[DFT (r2SCAN)] Mg₄Zn₃O₇ (space group C2/m), (001) facet, 13.4 Å film: E_surf = 1.5 J/m2
[DFT (PBEsol)] NbNO (space group I4₁md), (110) facet, 9.7 Å film: EA = 4.7 eV
[MACE-MPA-0 (machine-learned potential)] CaSnO3 (space group R-3), (0001) surface, 5.1 Å film: E_surf = 0.8 J/m2
[DFT (PBEsol)] LaTe₃, neutral lanthanum vacancy (V_{La}) in a sheet, 32-atom cell: density of states within about 0.4 eV of the Fermi energy = 0.794 states/eV per atom
[PBE+D3(BJ)] wurtzite AlN: atomic volume = 10 Å³ per atom [measured: volume = 10.43 Å³/atom (diffraction)]
[MACE-MPA-0 (machine-learned potential)] LiAg₂Ge (space group Fm3̄m): atomic volume = 17 Å³ per atom [measured: volume = 15.82 Å³/atom (diffraction)]
[DFT (LDA)] CoNiSi₄ (space group P4/nmm), (100) facet, 3.8 Å film: E_surf = 1.9 J/m2
[DFT (PBE)] SrZrAg₂Ga₂ (space group Imm2): density of states within about 0.2 eV of the Fermi energy = 0.691 states/eV per atom, Voigt–Reuss–Hill shear modulus = 31.41 GPa, polycrystalline Young's modulus (Hill) = 81.08 GPa
[PET-OMat-S (machine-learned potential)] Na₆ZnSn₂ (space group C2/m): atomic volume = 29 Å³ per atom [measured: volume = 28.26 Å³/atom (293 K, diffraction)]
[DFT (LDA)] RhCuAl4 (space group I422): a-axis length = 5.944 Å, unit-cell edge length c = 4.948 Å, theoretical density = 5.213 g/cm3, mean nearest-neighbour (NN) spacing = 2.521 Å, shortest interatomic distance = 2.474 Å
[DFT (PBEsol)] Ti₂CrN₃ (space group Immm): ΔEf = -1.5 eV per atom
[hybrid DFT (HSE06)] AlGa₅Se₆, free-standing 2D crystal: theoretical energy band gap = 2.8 eV
[LDA+U] H₂CrO₂ (space group Cmc2₁), free-standing 2D crystal, 1 layer (remark: not the ground state): magnetic moment = 0.8 μB per atom
[DFT (r2SCAN)] Na4SnS4 (space group P-421c), (001) surface, 10.4 Å film: ionization potential = 6.2 eV
[PBE+D3(BJ)] wurtzite InN (space group P63mc) (remark: doubtful: it includes the strain energy of another functional's geometry): ΔEf = 0.0 eV per atom [measured: formation enthalpy = -0.104 eV/atom (298 K)]
[DFT (PBEsol)] ZnAl₂ (space group P3̄m1), (101̄0) facet, 14.5 Å film: density of states within about 0.2 eV of the Fermi energy = 0.334 states/eV per atom